Simulation summary

formula	space group	case	functional	result	experiment
Ba₂CuIrO₆	I4/m	-	DFT (r2SCAN)	site magnetic moment (max.) 1.09 μ_B; magnetization 0.00 T; ferromagnetic stabilization energy relative to the lowest competing magnetic order -17 meV per magnetic atom	-
B₄Mo₃Ti₃	Amm2	-	DFT (r2SCAN)	crystallographic density Dx 6.94 g cm⁻³; ΔE vs. competing phases 8 meV per atom; cohesive energy 6.29 eV per atom; electronic DOS g(EF) 0.27 per eV per atom	-
Cd₂InPd₅	I4/mmm	-	phonons alone in r2SCAN, at 300 K	r2SCAN electron mean free path at 300 K, including any spin-orbit correction 22.2 nm; phonon-limited electrical resistivity at 300 K (r2SCAN, including any spin-orbit correction) 6.30 uOhm cm	-
AlB₂Cr₂ MAB phase	-	-	DFT (r2SCAN)	crystallographic density Dx 5.40 g cm⁻³; ΔE vs. competing phases -12 meV per atom; cohesive energy 4.98 eV per atom; electronic DOS g(EF) 0.56 per eV per atom	-
DyPtSi	Pnma	(201) surface	DFT (r2SCAN)	surface energy per unit area 1.51 J m⁻²	-
Ge3Te4	R-3m	-	r2SCAN+rVV10	ΔHf -0.03 eV per atom	-
C₅Ti₄W	C2/m	-	DFT (r2SCAN)	Allen–Dynes logarithmic average frequency 33.8 meV; clean-limit London penetration depth (r2SCAN) 51 nm; clean-limit coherence length (r2SCAN) 251 nm; superconducting gap variation over the Fermi surface (r2SCAN) 49 %; λep⟨(ħω)²⟩ with the r²SCAN functional 1167 meV²	-
Nb₅O₁₅Sr₄	C2/m	(201̄) surface	DFT (r2SCAN)	workfunction 3.16 eV	-
Bi₂Ge₃Te₆	R3m	-	vdW-DF-cx	magnetic moment 0.00 μB/atom	-
Al₂BeS₄	I4̄	(100) surface	DFT (r2SCAN)	surface energy per unit area 0.69 J m⁻²	-
In2SbAs	P-4m2	-	r2SCAN+rVV10	κ-weighted median phonon MFP (r2SCAN, BTE, 300 K) 215.5 nm; relative weight of four-phonon processes in the scattering of heat-conducting phonons at 300 K (r2SCAN Boltzmann transport) 20.0 %	-
TlAsO2	Cc	-	DD-r2SCANH with spin-orbit coupling	smallest vertical gap relative to the band gap Eg, both from DD-r2SCANH 0.36 eV	-
NiThY₂	Pnma	-	DFT (r2SCAN)	crystallographic density Dx 7.14 g cm⁻³; ΔE vs. competing phases 8 meV per atom; cohesive energy 4.91 eV per atom; electronic DOS g(EF) 0.93 per eV per atom	-
InGeAs	Imm2	-	r2SCAN+rVV10	crystallographic density Dx 5.52 g cm⁻³; ΔE vs. competing phases 71 meV per atom; cohesive energy 3.43 eV per atom; electronic DOS g(EF) 0.00 per eV per atom	-
LuO₄Y	Cm	element: O, site: O3	BSE on r2SCAN	redshift of the first oxygen K-edge peak from the conduction band onset by the Bethe-Salpeter equation 4.5 eV; X-ray linear dichroism (XLD) at the oxygen K edge 16.26 Mb	-
orthorhombic inverse perovskite Ca₃OSi	Pnma	-	Boltzmann equation in r2SCAN	r2SCAN BTE coherent share of κ_lat at 300 K 14.82 %; highest-to-lowest directional ratio of lattice thermal conductivity κl at 300 K obtained by solving the BTE with r2SCAN force constants 1.07; lattice contribution to the thermal conductivity along the least conducting axis at 300 K, calculated by solving the BTE with the r²SCAN functional 3.40 W m⁻¹ K⁻¹; average phonon linewidth-to-frequency ratio at 300 K from the Boltzmann transport equation with r2SCAN 2.52 %; average κL (r2SCAN, 300 K) 3.5 W m⁻¹ K⁻¹	-
YRh4Ge2	Pnma	-	DFT (r2SCAN)	compression modulus 184 GPa	-
GaLaTe₂	P2₁/m	-	HSEsol	computed smallest direct band-gap energy Eg,dir 1.50 eV; bandgap calculated with spin–orbit coupling (SOC) 1.37 eV; crystallographic density Dx 6.75 g cm⁻³; ΔE vs. competing phases 9 meV per atom	-
chalcopyrite GeP₂Zn	-	carriers: holes	PBEsol, with HSE06's band energies	relative contribution of acoustic modes to the resistivity of holes, to the nearest 5% 15 %; m*_DOS,h (HSE06 bands) 0.48 mₑ	-
Ba2HgSe3	Pnma	-	hybrid DFT (HSE06)	computed energy gap 1.83 eV	-
MgSiO3	P-1	-	r2SCAN, of the electrons alone, at long wavelengths	linear birefringence 0.034; refractive index 1.664	MgSiO3 (clinoenstatite, P21/c): refractive index = 1.66 (at 589 nm); MgSiO3 (enstatite, Pbca): size of the birefringence = 0.009 (single crystal, at 589 nm, natural mineral, gamma minus alpha)
KSe₃SiTl	C2/m	-	hybrid DFT (HSE06)	computed energy gap 2.41 eV	-
Cd₂SeTe₂Zn	Cmc2₁	-	hybrid DFT (HSE06)	highest principal lattice thermal conductivity at 300 K from the Peierls–Boltzmann equation with the HSE06 hybrid functional 4.51 W m⁻¹ K⁻¹	-
AlO₃Pr	R3̄c	-	r2SCAN+rVV10	volume 10.7 Å³ per atom	volume = 10.78 Å³/atom (diffraction)
NbO₄Tl₃	P6₃	-	r2SCANh	ΔHf -1.71 eV per atom	-
LaO₉Sb₃	Cmcm	-	hybrid DFT (HSE06)	computed energy gap 3.59 eV	-
Cs2TeSe3	P21/c	-	AMSET without the carriers' screening of phonons (r2SCAN's bands fitted to HSE06's, with spin-orbit coupling)	polar optical phonon (POP) fraction of intrinsic hole scattering at 600 K 98 %; AMSET p-type PF_best/PF_worst at 600 K and the optimal doping for the best axis 6.8; peak thermoelectric power factor (PF) for holes along the most favorable axis calculated with AMSET at 600 K 1.1 μW/(cm K²); p-type conductivity at p = 10¹⁹ cm⁻³ and 600 K (AMSET) 1 S/cm; hole drift mobility μ computed using AMSET at a carrier density of 10¹⁹ cm⁻³ and 600 K 0.0 cm2/V·s	-
O₆ThTi₂	C2/c	-	hybrid DFT (HSE06)	computed smallest direct band-gap energy Eg,dir 5.12 eV; bandgap calculated with spin–orbit coupling (SOC) 4.93 eV; crystallographic density Dx 6.48 g cm⁻³; ΔE vs. competing phases 10 meV per atom	density = 6.462 g/cm³ (α, single crystal, from lattice constants, X-ray)
BI₁₂Zr₆	R3̄	-	r2SCAN+rVV10	ΔHf -1.13 eV per atom	-
N₂Ti₃	R3̄c	(101̄4) surface	DFT (r2SCAN)	surface energy per unit area 2.49 J m⁻²	-
O₄TiZn₂	P4₃22	-	TASK	computed smallest vertical gap minus fundamental gap at the TASK level 0.00 eV	-
BO₅PPb	P3₁21	-	r2SCANh	volume 11.8 Å³ per atom	volume = 11.55 Å³/atom (diffraction)